Computed values

We ran DFT (PBEsol) on TiMn2Mg in #123 (remark: doubtful; without LO-TO splitting) and found that its ω_max(Γ) is 363 cm-1. When TaRu in #63 is calculated with DFT (r2SCAN), the ρ is 14.55 g/cm^3, the avg. NN distance r_NN is 2.521 Å, the lattice parameter along the a axis is 3.035 Å, the unit-cell parameter b is 9.758 Å, the unit cell dimension c is 4.346 Å and the Ru-site bond length averaged over the 11 nearest neighbours is 2.790 Å. When TaRu (L1_0, P4/mmm) is measured, the density is 14.83 g/cm³. We ran DFT (PBEsol) on NbMn2Ga in Fm-3m (spins alternating (110) planes) and found that its ρ is 8.726 g/cm^3 and its avg. NN distance r_NN is 2.564 Å. When Ga2Al3NAs4 in #160 is calculated with DFT (PBEsol), the mean atomic volume is 20.1 Å3/atom. When Sn4Hg4Te3Se5 in #35 is calculated with r2SCAN+rVV10, the ΔE_f is -0.15 eV/atom. When RhPdIn2 in #225 is calculated with DFT (r2SCAN), the mean atomic volume is 16.9 Å3/atom. When VPt3Se6Te2 in #156 (+2% [11-20] uniaxial strain, lateral dimensions fixed) is calculated with r2SCAN+D3(BJ), the calculated band gap E_g is 0.00 eV. We ran SevenNet-l3i5 (machine-learned potential) on NiWSe4 in P2/c (-0.75% uniaxial strain along [100]) and found that its energy relative to the unstrained structure is 0.197 meV atom⁻¹ and its uniaxial stress σ (positive in tension) is -0.426 GPa. When SrOsF6 in #166 is calculated with DFT-LDA, the highest spin magnetic moment among all atomic sites is 1.540 μB. We ran DFT (r2SCAN) on HfCoNiSi2 in #66 and found that its mean atomic volume is 13.2 Å3/atom. We ran TM on La2Ir4GeSi3 in P-4m2 (remark: doubtful: it includes the strain energy of another functional's geometry) and found that its ΔE_f is -1.00 eV/atom. We ran DFT (PBEsol) on Co3Au3Sn2 in #115 (remark: doubtful) and found that its ΔE_f is 0.10 eV/atom. We ran DFT (PBEsol) on Cu3FeS4 in #121 and found that its mean atomic volume is 16.8 Å3/atom. We ran DFT (PBEsol) on Ti5Co4Ag in #123 and found that its ΔE_f is -0.32 eV/atom. When SrMg3PbN4 in #8 (+3% [001] uniaxial strain, lateral dimensions fixed) is calculated with DFT (PBEsol), the energy relative to the unstrained structure is 5.743 meV atom⁻¹ and the uniaxial stress σ (positive in tension) is 4.244 GPa. We ran hybrid DFT (HSE06) on Cu2MnGeS2Te2 in #5 and found that its calculated band gap E_g is 0.95 eV. We ran DFT (PBEsol) on WPt2Se4STe in #8 and found that its ΔE_f is -0.27 eV/atom. When Tl2MnF6 in #164 is calculated with AM05, the hole eff. mass (directional harmonic avg.) is 2.041 m_e and the highest spin magnetic moment among all atomic sites is 2.701 μB. When Ag3Sn in P63/mmc is calculated with DFT (r2SCAN), the mean atomic volume is 18.9 Å3/atom. In the lab, Ag3Sn (Pmmn) shows a volume of 18.49 Å³/atom (diffraction). When C14H30Cl2N4O8 in #1 (at a pressure of 1 GPa) is calculated with r2SCAN+D3(BJ) (remark: doubtful: the cell isn't fully relaxed), the calculated lowest direct bandgap is 5.485 eV. When WNi4Al3 in #139 (-1% uniaxial strain parallel to [001]) is calculated with DFT (r2SCAN), the D(E) averaged from about 0.2 eV below to about 0.2 eV above E_F is 0.478 states/eV per atom, the energy relative to the unstrained structure is 0.489 meV atom⁻¹ and the uniaxial stress σ (positive in tension) is -1.483 GPa. When RuTeCl in #2 (ordered P-1 structure with 62% unlike-atom pairs) is calculated with rev-vdW-DF2, the ΔE_f is -0.23 eV/atom. When NbMoAs4 in #10 is calculated with DFT (r2SCAN), the minimum first-shell coordination distance d_min of Nb is 2.638 Å and the longest Nb–neighbour distance in the first coordination sphere is 3.376 Å. When PtTiNb2S8 in P3m1 (at 3 GPa) is calculated with HSE06+D3(BJ), the calculated band gap E_g is 0.00 eV.